Q: What does r²SCAN0 give for Ba2Si3O8 in P2_1/c?
A: The computed Eg (direct) is 7.39 eV, the theoretical density is 3.99 g/cc and the energy relative to the most stable decomposition products is 0 meV/atom.
In the lab, it shows a density of 3.93 g/cm³.

Q: What does HSE06 give for CaLaAl3O7 in P21?
A: The computed Eg (direct) is 6.18 eV, the computed Eg (with SOC) is 6.01 eV, the theoretical density is 3.93 g/cc and the energy relative to the most stable decomposition products is -4 meV/atom.

Q: What does HSE06 give for La2Ti2O7 in Cmc21?
A: The computed Eg (direct) is 4.71 eV, the computed Eg (with SOC) is 4.54 eV, the theoretical density is 5.80 g/cc and the energy relative to the most stable decomposition products is 8 meV/atom.
In the lab, La2Ti2O7 (P21) shows an optical gap of 4.05 eV (from a Tauc plot, at an unstated temperature, by diffuse reflectance, on a powder) and an optical gap of 4.0 eV. In the lab, La2Ti2O7 (monoclinic layered perovskite, P21) shows a density of 5.78 g/cm³ (theoretical density from unit cell).

Task: estimate the HSE06 result for CaSc2O4 in Pnma.
Answer: computed Eg (direct) 5.22 eV

Q: What does HSE06 give for Bi4Fe3ScO12 in C2?
A: The computed Eg (direct) is 3.52 eV.

Task: estimate the r²SCANh result for NaTlS2 in Pna2_1.
Answer: computed Eg (direct) 2.09 eV, computed Eg (with SOC) 2.08 eV, theoretical density 4.30 g/cc and energy relative to the most stable decomposition products -13 meV/atom

Q: What does HSE06 give for Sr4BiNTe in I4mm?
A: The computed Eg (direct) is 1.60 eV.

Q: What does HSE06 give for skippenite (Bi2TeSe2) in R-3m?
A: The computed Eg (direct) is 1.20 eV.
Measurements on Bi2TeSe2 (alloy, R-3m) find a band gap of 0.25 eV (ARPES at 10-80 K).

Task: estimate the HSE06 result for La3Au3Bi4 in I-43d.
Answer: computed Eg (direct) 0.80 eV

Q: What does r²SCANh give for perovskite CaHfO3?
A: The computed Eg (direct) is 5.94 eV, the theoretical density is 7.00 g/cc and the energy relative to the most stable decomposition products is -38 meV/atom.

Task: estimate the HSE06 result for Mg2TeO5 in Cmcm.
Answer: computed Eg (direct) 4.31 eV, theoretical density 4.38 g/cc and energy relative to the most stable decomposition products 32 meV/atom

Q: What does HSE06 give for hexagonal GeSb4Te7 in P-3m1?
A: The computed Eg (direct) is 0.59 eV.

Q: What does HSE06 give for Al2SbP in I-42d?
A: The computed Eg (direct) is 1.80 eV and the computed Eg (with SOC) is 1.70 eV.

Q: What does HSE06 give for Pb3GeO5 in P2_1?
A: The computed Eg (direct) is 3.41 eV and the computed Eg (with SOC) is 3.14 eV.

Task: estimate the r²SCAN+U result for LiMo2O4 in Imma.
Answer: computed Eg (direct) 1.53 eV

Q: What does PBE0 give for HfSnO4 in Cmmm?
A: The computed Eg (direct) is 4.90 eV, the theoretical density is 8.11 g/cc and the energy relative to the most stable decomposition products is 23 meV/atom.